Calculated properties

compound & symmetry & case & theory & remark & result & expt. \\
\hline
Pb$_{5}$Se$_{4}$Te & R$\bar{3}$m, #166 & +2% (0001) biaxial strain & HSE06 & - & volume 30.9 Å³ per atom & - \\
AuRhCo$_{2}$Ba$_{2}$B$_{4}$ & C222, #21 & - & PBEsol & - & volume 16.0 Å³ per atom & - \\
KLiSe & P4/nmm & - & LDA & - & volume 22.5 Å³ per atom & volume 24.62 Å³/atom (diffraction) \\
MnTi$_{3}$ & Immm, #71 & pressure: 4.5 GPa & HSE06 & without LO-TO splitting & highest zone-center phonon frequency 313 cm⁻¹ & - \\
BiAg$_{5}$Ba$_{2}$Se$_{3}$S$_{3}$ & Cm, #8 & - & PET-MAD-S 1.6+D3(BJ) (machine-learned potential) & - & volume 24.4 Å³ per atom & - \\
Mo$_{2}$Nb & Cmme, #67 & - & r2SCAN & - & volume 16.4 Å³ per atom & - \\
FrKI2 & R-3m & +3% biaxial strain in the (0001) plane & BEEF-vdW & - & volume 57.6 Å³ per atom & - \\
BaCo2F6 & P-31m & +0.8% uniaxial strain along [11-20] & AM05+U & - & net magnetic moment 0.67 μB per atom & - \\
Ag2Cu & P63/mmc & - & PBEsol & - & resistivity from phonons at 300 K (in the basal plane) 2.815 μΩ cm; resistivity from phonons at 300 K (along c) 2.860 μΩ cm; electron-phonon coupling constant λ 0.189; electrons' mean free path at 300 K 29.94 nm & - \\
layered antiperovskite Li$_{7}$O$_{2}$Br$_{3}$ & - & - & r2SCAN & - & calculated band gap 5.28 eV & - \\
Au$_{4}$La & I4/mmm, #139 & - & r2SCAN & - & formation energy -0.63 eV per atom & - \\
Hf$_{3}$Si$_{2}$ & P4/mbm, #127 & - & PET-OMat-S (machine-learned potential) & - & volume 18.1 Å³ per atom & - \\
NbZrCN & Pmma, #51 & - & PET-OMat-S (machine-learned potential) & - & formation energy -1.07 eV per atom & - \\
Ra$_{2}$AsI & R$\bar{3}$m, #166 & -1% [11$\bar{2}$0] uniaxial strain & DD-r²SCANH & - & calculated smallest direct gap 2.420 eV & - \\
Zn$_{2}$CoZr$_{3}$ & P4/mmm, #123 & - & PBEsol+DMFT & not the ground state & largest lasting moment of a d shell in the paramagnet 0.519 μB; largest instantaneous moment of a d shell 1.532 μB; mass enhancement of the quasiparticles 1.334 & - \\
NbFr$_{2}$SeI$_{5}$ & I4mm, #107 & - & r2SCAN & doubtful & hole mass (harmonic mean over directions) 0.955 m_e & - \\
AlSb (aluminum antimonide) & P4$_{2}$/mnm, #136 & - & GLLB-SC & - & calculated band gap 1.55 eV & AlSb (F-43m): band gap 1.6 eV \\
Pd$_{2}$ZrMg & Fm$\bar{3}$m, #225 & - & r2SCAN & - & formation energy -0.71 eV per atom & - \\
GaNaSiO$_{4}$ & I$\bar{4}$, #82 & - & PBEsol & - & lowest optical phonon at the zone centre (negative if imaginary) 128.6 cm⁻¹; mean electronic relative permittivity 2.651; mean lattice thermal conductivity at 300 K 3.494 W/(m K); lattice thermal conductivity across the c axis at 300 K 3.468 W/(m K); lattice thermal conductivity along the c axis at 300 K 3.545 W/(m K); mean lattice thermal conductivity at 300 K with a single isotope of each element 3.498 W/(m K) & - \\
Ba3AlO & Pm-3m & - & PBEsol & without LO-TO splitting & highest zone-center phonon frequency 154 cm⁻¹ & - \\
CuO & F-43m & +2.4% uniaxial strain along [110], other dimensions held & LDA & - & lowest optical phonon at the zone centre (negative if imaginary) 359.9 cm⁻¹ & - \\
GaSnCsF$_{6}$ & P1, #1 & -3.6% [001] uniaxial strain & PET-MAD-S 1.6+D3(BJ) (machine-learned potential) & doubtful: this method may have relaxed the cell to another structure than the given one & lowest optical phonon at the zone centre (negative if imaginary) 37.93 cm⁻¹ & - \\
I$_{8}$BrCl$_{3}$ & P1, #1 & -2.25% biaxial (100) strain at constant perpendicular cell length & r²SCAN+D4 & - & calculated smallest direct gap 1.658 eV & - \\
Na2CuPS4 & I-4 & - & LDA & - & calculated band gap 2.11 eV & - \\